| Crystal | Space group | Theory | Remark | Atomic volume [Å³/atom] | lab value |
|---|---|---|---|---|---|
| PdNiAu<sub>2</sub>Sn<sub>6</sub> | #14 | MACE-MPA-0 (machine-learned potential) | - | 23 | - |
| BaSrRu<sub>2</sub>Ir<sub>2</sub>O<sub>12</sub> | #5 | DFT-PBEsol | - | 14 | - |
| YGaI2Cl2 | P-1 | BEEF-vdW | - | 39 | - |
| Ti3Ir2NiSi3 | P-62m | DFT (LDA) | - | 13 | - |
| ScPdAuZn | #216 | PET-OMAD-S (machine-learned potential) | - | 16 | - |
| FeNi<sub>6</sub> | #139 | DFT (r2SCAN) | - | 11 | - |
| Fe<sub>4</sub>CoNi<sub>2</sub> | #42 | DFT-PBEsol | - | 11 | - |
| ScGaAl<sub>2</sub>N<sub>4</sub> | #6 | PET-OMat-S+D3(BJ) (machine-learned potential) | - | 12 | - |
| BaSr<sub>2</sub>V<sub>3</sub>O<sub>9</sub> | #164 | DFT-PBEsol | - | 11 | - |
| CaMn<sub>2</sub>O<sub>8</sub> | #164 | r2SCAN+rVV10 | - | 14 | - |
| Sc<sub>4</sub>RuAg<sub>3</sub> | #123 | DFT-PBEsol | - | 18 | - |
| lithium metaantimonate | #167 | PET-OMAD-S (machine-learned potential) | - | 10 | LiSbO3 (Pnna): volume 10.78 Å³/atom (diffraction) |
| PbCl<sub>2</sub>F | #139 | DFT-PBEsol | - | 32 | - |
| AgNi<sub>4</sub>Sn | #216 | PET-OMat-S (machine-learned potential) | - | 13 | - |
| LaLuCr<sub>2</sub>CSi<sub>2</sub> | #63 | r2SCAN+rVV10 | - | 17 | - |
| germanium(II) telluride | #4 | r2SCAN+D3(BJ) | - | 31 | GeTe (Fm-3m): volume 27.16 Å³/atom (diffraction) |
| SnPt<sub>2</sub>STe<sub>4</sub>Se | #8 | r2SCAN+D3(BJ) | - | 26 | - |
| rosiaite-type lead metaantimonate | - | AM05 | - | 15 | volume 14.54 Å³/atom (diffraction) |
| Hf<sub>4</sub>InGaN<sub>2</sub> | #187 | PET-MAD-S 1.6 (machine-learned potential) | - | 16 | - |
| PtZn8 | I4/mmm | PET-OMat-S (machine-learned potential) | - | 15 | - |
| Hf<sub>5</sub>Nb<sub>3</sub>In<sub>4</sub> | #8 | MACE-MPA-0 (machine-learned potential) | doubtful: it relaxed to a cell whose proportions differ from the given one's by over 8% | 21 | - |
| SnGe<sub>3</sub>Se<sub>3</sub>Te | #38 | BEEF-vdW | - | 27 | - |
| NbIr<sub>4</sub>Al<sub>5</sub> | #123 | SevenNet-l3i5 (machine-learned potential) | - | 15 | - |
| Ag3SbSe3Te | R3m | hybrid DFT (HSE06) | - | 38 | - |
| HfZr<sub>2</sub>STe<sub>5</sub> | #8 | rev-vdW-DF2 | - | 29 | - |
| HgGePAs | #9 | hybrid DFT (HSE06) | - | 24 | - |
| Mg<sub>3</sub>Ir<sub>2</sub>PdIn<sub>3</sub> | #189 | r2SCAN+SOC | - | 18 | - |
| ordered In<sub>0.75</sub>Ga<sub>0.25</sub>Sb | #38 | HISS+SOC | - | 35 | - |
| BaLaNi<sub>2</sub>As<sub>2</sub> | #164 | MACE-MPA-0 (machine-learned potential) | - | 22 | - |
| BiSnO<sub>2</sub>Br | #42 | DFT-PBEsol | - | 19 | - |
| Pb<sub>4</sub>SnSTe<sub>4</sub> | #8 | PET-OMAD-S (machine-learned potential) | - | 31 | - |
| Zr<sub>3</sub>Ti<sub>2</sub>Ag | #123 | DFT-PBEsol | - | 19 | - |